First-principles data

compound & symmetry & case & method & remark & result & measured \\
\hline
SnGaMn$_{4}$ & Cmmm & - & MGGAC & - & DOS near E$_{F}$ (about ±0.2 eV) 0.888 states/eV per atom & - \\
Si$_{7}$C$_{6}$Ge & R3m & at 1 GPa & r2SCAN-L & doubtful: the cell's symmetry or starting geometry may have kept it from a lower structure & DOS near E$_{F}$ (about ±0.4 eV) 0.121 states/eV per atom & - \\
YSbO$_{4}$ & I4$_{1}$/amd & - & PBEsol & - & incompressibility 131 GPa & - \\
Al$_{3}$CuNi$_{4}$ & P4/mmm & - & PET-OMat-S (machine-learned potential) & without LO-TO splitting & ω$_{max}$(Γ) 370 cm^-1 & - \\
KNiCl3 & Pm-3m & - & r²SCAN & not the ground state; doubtful & incompressibility 51 GPa & - \\
NiPtBa$_{2}$Sb$_{2}$ & P$\bar{6}$m2 & - & WC & - & magnetic moment per atom 0.00 μB per atom & - \\
Mn2Cl2BrI & Cm & spins up-up-down & B3PW91 & - & calculated E$_{gap}$ 3.43 eV & - \\
2H-CuAlO2 & P63/mmc & +2.4% uniaxial strain along [11-20] & r²SCAN & - & mean atomic volume 10.1 Å³ per atom & unstrained CuAlO2 (P63/mmc): volume 9.99 Å³/atom (diffraction) \\
CdNa$_{4}$As$_{2}$ & R$\bar{3}$m & - & PBEsol & - & m$_{e}$* 0.14 m_0 & - \\
Nb$_{2}$WS$_{4}$Se$_{2}$ & P3m1 & +3% biaxial strain in the (0001) plane & r2SCAN+D3(BJ) & - & DOS near E$_{F}$ (about ±0.2 eV) 0.682 states/eV per atom; strain energy E$_{s}$ 25.34 meV per atom; mean in-plane stress (negative in compression) 6.463 GPa & - \\
Ti$_{3}$WO$_{8}$ & Immm & -1.2% biaxial strain in the (001) plane & r²SCAN & - & lattice constant a 5.877 Å; lattice parameter b 6.459 Å; lattice constant c 6.668 Å; calculated density 5.976 g/cm³; mean nearest-neighbor separation 1.952 Å; smallest first-neighbour distance of tungsten 1.949 Å & - \\
Al$_{4}$Co$_{5}$Ti$_{3}$ & Pmm2 & +1.5% biaxial strain in the (010) plane & PBEsol & - & maximum first-shell bond length around aluminum 3.318 Å; strain perpendicular to the (010) plane -1.105 % & - \\